Calculated properties

| formula | space group | theory | remark | result | experiment |
|---|---|---|---|---|---|
| Pb<sub>2</sub>TiTcO<sub>6</sub> | Pc | r²SCAN | - | largest atomic moment 1.51 μB; magnetisation 0.00 T; lead of parallel spins over the best other order -284 meV per magnetic atom | - |
| Mn<sub>2</sub>FeCl<sub>6</sub> | P2<sub>1</sub>2<sub>1</sub>2 | r2SCAN+U+rVV10 | - | largest atomic moment 4.47 μB; magnetisation 0.00 T; lead of parallel spins over the best other order -33 meV per magnetic atom | - |
| La<sub>2</sub>Cu<sub>2</sub>O<sub>5</sub> | C2/c | r2SCAN+rVV10 | - | largest atomic moment 0.47 μB; magnetisation 0.00 T; lead of parallel spins over the best other order -68.4 meV per magnetic atom | - |
| Cu<sub>3</sub>V<sub>2</sub>F<sub>12</sub> | P-1 | r2SCAN+U | - | largest atomic moment 1.29 μB; magnetisation 0.06 T; size of the spin polarisation at Fermi level 100 % | - |
| Ti2Rh4Sn3 | R-3m | r²SCAN | - | largest atomic moment 0.49 μB; magnetisation 0.14 T; size of the spin polarisation at Fermi level 53 %; lead of parallel spins over the best other order 3 meV per magnetic atom | - |
| TiNi3P | P4/nmm | r2SCAN+rVV10 | the magnetic order is undecided | largest atomic moment 0.47 μB; magnetisation 0.00 T; size of the spin polarisation at Fermi level 0.0 %; lead of parallel spins over the best other order -2 meV per magnetic atom | - |
| NiAuF<sub>6</sub> | R-3 | HSE06 | - | largest atomic moment 1.69 μB; magnetisation 0.11 T; lead of parallel spins over the best other order 9 meV per magnetic atom | - |
| Mn<sub>2</sub>RhPt | P4/mmm | PBE | - | largest atomic moment 3.38 μB; magnetisation 0.00 T; size of the spin polarisation at Fermi level 0.0 %; lead of parallel spins over the best other order -257 meV per magnetic atom | - |
| AgBaGdTe3 | Cmcm | r2SCAN+rVV10 | the magnetic order is undecided | largest atomic moment 7.02 μB; magnetisation 0.00 T; lead of parallel spins over the best other order 0.0 meV per magnetic atom | - |
| Pr<sub>2</sub>NiScO<sub>6</sub> | P2<sub>1</sub>/c | r²SCAN | 4f moments left out; the magnetic order is undecided | largest atomic moment 0.91 μB; magnetisation 0.09 T; lead of parallel spins over the best other order 0.0 meV per magnetic atom | - |
| LiFeP | Pnma | r²SCAN | - | largest atomic moment 2.55 μB; magnetisation 0.00 T; size of the spin polarisation at Fermi level 0.0 %; lead of parallel spins over the best other order -203 meV per magnetic atom | - |
| TiReF<sub>8</sub> | Cmmm | HSE06 | - | largest atomic moment 1.38 μB; magnetisation 0.00 T | - |
| TlFeS<sub>2</sub> | Ima2 | r²SCAN | - | largest atomic moment 3.34 μB; magnetisation 0.00 T; lead of parallel spins over the best other order -553 meV per magnetic atom | TlFeS2 (C2/m): ordered moment 1.85 μB (powder, for Fe, neutron diffraction) |
| Mn<sub>3</sub>Cr<sub>2</sub>O<sub>8</sub> | P-1 | r²SCAN | - | largest atomic moment 3.54 μB; magnetisation 0.04 T; size of the spin polarisation at Fermi level 33 %; lead of parallel spins over the best other order -36.6 meV per magnetic atom | - |
| perovskite CaOsO<sub>3</sub> | - | r²SCAN | the magnetic order is undecided | largest atomic moment 0.94 μB; magnetisation 0.00 T; size of the spin polarisation at Fermi level 0.0 %; lead of parallel spins over the best other order -3 meV per magnetic atom | - |
| MnPtO<sub>4</sub> | Cmmm | r²SCAN | - | largest atomic moment 2.42 μB; magnetisation 0.00 T; size of the spin polarisation at Fermi level 0.0 %; lead of parallel spins over the best other order -12 meV per magnetic atom | - |